DFT (r2SCAN) predicts that Mg₂SSe₂Zn in Cmc2₁ has a magnetic moment of 0.00 μB per atom. r²SCAN with independent particles and HSE06's gap, at long wavelengths gives AsInSe in Pnma (gap: HSE06, wavelength: 589, thickness: 500) a static refractive index in the independent-particle approximation of 2.96 and a static birefringence Δn (IPA) of 0.141. r²SCAN+U gives Li2VSiO5 in P4/nmm a largest site-resolved magnetic moment of 0.71 μB, a magnetisation μ_0M of 0.00 T and an energy of the lowest non-ferromagnetic order relative to the ferromagnetic state of -1 meV per magnetic atom. In experiments on it, the ordered moment is 0.55 μB (powder, for V, 1.5 K, polarised neutron diffraction). r²SCAN+rVV10 predicts that Hg3S2F2 in I213 has a cell volume per atom of 18.9 Å^3/atom. Experiment gives Hg3S2F2 (I213) a volume of 19.26 Å³/atom (diffraction). PBEsol+DMFT at 600 K with no U on the anions, paramagnetic predicts that CoCrO₄ in Cmcm (double counting: following, bands: pbesol, kelvin: 600) has a charge gap of the paramagnetic DMFT solution of 1.55 eV, a largest long-time local moment (z component, paramagnetic DMFT) of 2.74 μB and a largest instantaneous local magnetic moment along one axis from DMFT of 2.80 μB. r²SCAN+rVV10 predicts that Ga₂O₆Sr₃ (101) in I4/mmm has an E_surf of 1.10 J/m^2. the RPA on formation and cohesion (on r²SCAN's orbitals) predicts that Ba₂CaP₂ in P2₁/c has an E_coh (RPA) of 3.61 eV atom⁻¹ and a random-phase-approximation (RPA) formation energy of -1.24 eV atom⁻¹. DFT (r2SCAN) gives BaZrTe3 in Pnma a magnetic moment of 0.00 μB per atom. DFT (r2SCAN) predicts that Ca₂Cs₂O₆Te (0001) in R3̄ has an E_vac − E_VBM of 2.53 eV. DFT (r2SCAN) predicts that AlCuSc in Amm2 has a magnetic moment of 0.00 μB per atom. hybrid DFT (HSE06) gives BaBe₂O₈P₂ in P3̄m1 a calculated bandgap energy of 6.85 eV. DFT (r2SCAN) predicts that CaFe2O4-type In₂O₄Sr has a bulk modulus K of 147 GPa. r²SCAN+U gives FeGeLiO₄ in Imma a bulk modulus K of 141 GPa. DFT (r2SCAN) gives MnFe4Ga in P-1 a D_calc of 7.70 g/cm^3, an energy above the convex hull of competing phases of 50 meV/atom, a cohesive energy per atom of 4.17 eV atom⁻¹ and a DOS at the Fermi level of 0.57 per eV per atom. r²SCAN+rVV10 predicts that CdMgSe₂ (100) in P4̄m2 has an E_surf of 0.56 J/m^2. r²SCAN+rVV10 gives GeRbS₃Tl (110) in C2/m an E_surf of 0.22 J/m^2.